First-principles data

Crystal, Space group, Method, Result, observed
PdAu₆Sn, I4/mmm, r2SCAN meta-GGA, density 16.52 g cm⁻³; mean NN distance 2.888 angstrom; unit-cell edge length a 4.084 angstrom; cell parameter along the c axis 16.96 angstrom; ⟨d⟩ from the Sn site to its 12 NNs 2.926 angstrom, -
KCrSe₂, R3̄m, DFT (PBEsol), density 4.555 g cm⁻³; mean NN distance 2.712 angstrom; unit-cell edge length a 3.793 angstrom; cell parameter along the c axis 21.86 angstrom; ⟨d⟩ from the K site to its 12 NNs 3.500 angstrom, "a = 3.806, c = 22.222 Å (295 K, powder X-ray diffraction)"
stannite-type copper zinc silicon sulfide, -, r2SCAN meta-GGA, density 4.049 g cm⁻³; mean NN distance 2.208 angstrom; unit-cell edge length a 5.223 angstrom; cell parameter along the c axis 10.49 angstrom; ⟨d⟩ from the Si site to its 4 NNs 2.149 angstrom, "Cu2ZnSiS4 (orthorhombic wurtz-stannite, Pmn21): density 3.97 g/cm³ (calculated from X-ray cell)"
C15 ScIr₂, Fd3̄m, DFT (PBEsol), density 14.52 g cm⁻³; mean NN distance 2.738 angstrom; unit-cell edge length a 7.324 angstrom; ⟨d⟩ from the Sc site to its 16 NNs 3.070 angstrom, a = 7.348 Å (C15)